Computed values

formula	space group	case	observed	method	result
CdPbSeTe	R3m	under 8 GPa pressure	-	DFT-PBE	change in volume -11.79 %
strontium nitride chloride	R-3m	-	volume = 22.81 Å³/atom (diffraction)	PET-MAD-S 1.6 (machine-learned potential)	volume 23.2 Å³ per atom
AlGa3In2Sb6	Pmm2	-	-	PET-MAD-S 1.6 (machine-learned potential)	lowest optical phonon at the zone centre (negative if imaginary) 37.68 cm⁻¹
ordered Ga0.75Al0.25N	P-4m2	-	-	DFT-PBEsol	density 5.445 g/cm³; mean distance to the nearest neighbour 1.927 Å; lattice constant a 3.161 Å; lattice constant c 8.916 Å; mean distance from the N site to its 4 nearest neighbours 1.934 Å
PbSiGe2	P3m1	cell parameters taken from SnSiGe2	-	DFT (LDA)	density of states within about 0.2 eV of the Fermi level 0.086 states/eV per atom
Cr2Sr3Ge2	Pbcm	-	-	DFT-PBE	lattice constant a 6.349 Å; lattice constant b 8.710 Å; lattice constant c 14.07 Å
ordered Hf0.5Zr0.5I4	P2	-	-	PET-MAD-S 1.6+D3(BJ) (machine-learned potential)	shear modulus (Hill average) 8.06 GPa; Young's modulus (Hill average) 19.70 GPa; Poisson's ratio (Hill average) 0.222
Nb4Ta4SiCN4	C222	biaxial ε∥ = -3%, (001) plane	-	DFT-PBEsol	volume 12.3 Å³ per atom